Computed values

When WAlO4 (Cmmm) is calculated with r2SCAN, the V/N is 10 Å3/atom. Experimentally, WAlO4 (C2/m) has a volume of 9.78 Å³/atom (diffraction).

We ran r2SCAN on PuRh3 (Pm-3m) (biaxial ε∥ = +2.4%, (111) plane) and found that its lowest zone-center optical phonon frequency (negative if imaginary) is 107.2 1/cm.

When CsRbMgCrH6 (P3m1) (antiferromagnetic order between adjacent (10-10) planes) is calculated with HSE06, the largest on-site spin moment is 1.984 μ_B.

We ran PBEsol on TiMnRh2 (P4/mmm) (remark: not the ground state; without LO-TO splitting) and found that its top zone-centre optical mode is 265 1/cm.

When Cs2CrClBr5 (I4mm) (spin-polarized, FM) is calculated with PBEsol, the net spin moment is 0.2 μB/atom.

We ran r2SCAN+D3(BJ) on C14H12N2O4 (P-1) (at 6 GPa) and found that its longest H–neighbour distance in the first coordination sphere is 1.086 Å and its relative change in volume ΔV/V0 is -20.25 %.

When Mg2Hg5STe6 (Cm) is calculated with PBE0-1/3, the calculated bandgap energy is 1.7 eV.

When HgMn3Se3Te (P3m1) (antiferromagnetic order between adjacent (11-20) planes) is calculated with HISS, the net spin moment is 0.0 μB/atom.

When arsenic selenide (Pnma) is calculated with r2SCAN+D3(BJ), the electron band mass is 0.30 m_0. Experimentally, As2Se3 (phase not stated) has an electron mass of 0.36 m_e.

When lithium hexahydridoplatinate(IV) (Fm-3m) (under uniaxial strain of -1% in the [110] direction) is calculated with GLLB-SC, the calculated bandgap energy is 4.6 eV.

We ran HSE06 on cadmium hafnate (R-3) and found that its V/N is 13 Å3/atom.

When TiMn2Ga (Fm-3m) is calculated with r2SCAN-L (remark: doubtful), the electronic DOS in a window of about ±0.2 eV centered on the Fermi energy is 0.468 states/eV per atom, the avg. Fermi velocity vF is 2.072 10⁵ m/s, the spin polarization near the Fermi level is -70.09 % and the largest on-site spin moment is 2.015 μ_B.

When Ti4PdCu (Cmmm) is calculated with vdW-DF2, the formation energy is -0.3 eV per atom.

We ran r2SCAN on CaCr2O5 (P2_1/m) (remark: not the ground state; doubtful: this method may have relaxed the cell to another structure than the given one) and found that its net spin moment is 0.1 μB/atom.

When TaTi2Si3C6 (P3m1) is calculated with PET-OMat-S (machine-learned potential), the elastic stiffness constant C44 is 43.85 GPa, the Poisson's ratio (Voigt–Reuss–Hill average) is 0.313, the polycrystalline longitudinal sound velocity is 7.519 km s⁻¹, the polycrystalline shear wave velocity is 3.920 km s⁻¹ and the θD from elastic constants is 568.6 K.

We ran MACE-MPA-0 (machine-learned potential) on Pt3CuNi4 (Pmm2) and found that its lowest zone-center optical phonon frequency (negative if imaginary) is 46.50 1/cm.

We ran LDA on Co3Ga (Fm-3m) and found that its net spin moment is 1.0 μB/atom.

When Pb3SnS4 (C2/c) is calculated with r2SCAN, the relative energy taking the C2/m atomic ordering with 42% unlike-species pairs as zero is -0.027 meV atom⁻¹.

When AlGeTe3 (P-31m) is calculated with N12-SX, the calculated Eg^dir is 1.854 eV.

When NbRuFeIn (F-43m) is calculated with HSE06, the calculated Eg^dir is 1.389 eV, the Voigt–Reuss–Hill shear modulus is 124.2 GPa, the polycrystalline Young's modulus (Hill) is 313.5 GPa, the elastic stiffness constant C11 is 360.6 GPa, the elastic stiffness constant C12 is 148.8 GPa and the elastic stiffness constant C44 is 138.2 GPa.

When ScIn6GaN8 (P3m1) is calculated with LDA, the formation energy is -0.4 eV per atom.

We ran PBEsol on Na2H4InO4Br (P4/nmm) (on the lattice of Na2H4InO4Cl) (remark: doubtful: two programs disagree under PBEsol) and found that its harmonic average of the effective mass of holes over crystal directions is 2.213 m_0.

We ran LDA on MnIrCoAl (P4/nmm) (under uniaxial strain of +2.4% in the [001] direction) and found that its net spin moment is 1.0 μB/atom.

When SnGeSSe3 (P2_1/m) is calculated with HSE06+D3, the V/N is 24 Å3/atom.

When TiRu5Al4 (P4/mmm) (at 5 GPa) is calculated with PBEsol, the V/N is 13 Å3/atom.

When MgZn5S4Te2 (R3) is calculated with PBEsol, the electron band mass is 0.18 m_0.

We ran PBEsol on WFe3Si2 (P4/mmm) (at 6 GPa) and found that its electronic DOS in a window of about ±0.2 eV centered on the Fermi energy is 0.533 states/eV per atom.

We ran PET-OMat-S (machine-learned potential) on SrPdFeAs2 (F222) (under uniaxial strain of +2.4% in the [001] direction) and found that its V/N is 20 Å3/atom.

We ran SCAN on ScZrN (P-6m2) (remark: doubtful: it includes the strain energy of another functional's geometry) and found that its formation energy is -1.4 eV per atom.

We ran LDA on NiAgCu6 (Pmm2) and found that its electronic DOS in a window of about ±0.2 eV centered on the Fermi energy is 0.396 states/eV per atom.

We ran r2SCAN on C6H28N6S6Pb2 (P-1) (remark: doubtful: the cell isn't fully relaxed) and found that its harmonic average of the effective mass of holes over crystal directions is 2.418 m_0, its Voigt–Reuss–Hill shear modulus is 5.89 GPa, its polycrystalline Young's modulus (Hill) is 15.51 GPa, its Poisson's ratio (Voigt–Reuss–Hill average) is 0.317 and its polycrystalline longitudinal sound velocity is 3.028 km s⁻¹.

We ran LDA on CoAg2Cu2 (I4/mmm) (biaxial ε∥ = +2%, (001) plane) and found that its V/N is 13 Å3/atom.